DFT (r2SCAN) predicts that URuGa5 in P4/mmm, No. 123 (under +3.6% shear between [110] and [001]) (remark: not the ground state; doubtful: the cells may be in different spin or electronic states, so their differences needn't come from the stated change) has a strain energy of -2.770 meV/atom. DFT (PBEsol) predicts that Li in I4/mmm, No. 139 has a mass per unit volume of 0.575 g/cm3, an average nearest-neighbor distance ⟨d_NN⟩ of 3.018 Å, a unit-cell parameter a of 3.120 Å and a unit-cell parameter c of 4.117 Å. Experiment gives Li (bc cubic, Im-3m) a density of 0.534 g/cm³ (293 K). DFT (PBEsol) predicts that monoclinic AgCNS (+1.5% uniaxial strain parallel to [100]) has an atomic volume of 17.3 Å³/atom. In the lab, unstrained AgCNS (C2/c) shows a volume of 18.00 Å³/atom (293 K, diffraction). hybrid DFT (HSE06) gives Sc4TeSe5 in C2, No. 5 a theoretical E_gap of 1.64 eV. rVV10 predicts that C4MnNS5 in C2/c, No. 15 has an effective mass of electrons of 2.04 m0. DFT (r2SCAN) predicts that MnTiVO4 in Cm, No. 8 has a density of states within about 0.2 eV of the Fermi energy of 0.172 states/eV per atom, a spin polarisation in the vicinity of the Fermi level of 4.92 % and a highest spin moment of any atom of 4.383 Bohr magnetons. DD-r2SCANH gives PbZrSi2O7 in C2, No. 5 (lattice parameters set to CaZrSi2O7 values) a theoretical E_gap of 5.97 eV. SCAN+rVV10 gives LaAu5 in P6/mmm an atomic volume of 20.3 Å³/atom. DFT (LDA) gives Pd6BBi2 in Fm-3m, No. 225 a density of states within about 0.2 eV of the Fermi energy of 0.540 states/eV per atom. vdW-DF-C09 gives ZrSe3 in P21/m, No. 11 a density of states within about 0.2 eV of the Fermi energy of 0.122 states/eV per atom. DFT (r2SCAN) gives TaCo2 in Cmmm, No. 65 an atomic volume of 12.4 Å³/atom. Experimentally, TaCo2 (Fd-3m) has a volume of 12.59 Å³/atom (diffraction). DFT (r2SCAN) gives CsTlMnCl4Br2 in I-4m2, No. 119 (remark: doubtful) a harmonic average of the effective mass of holes over crystal directions of 1.414 m0.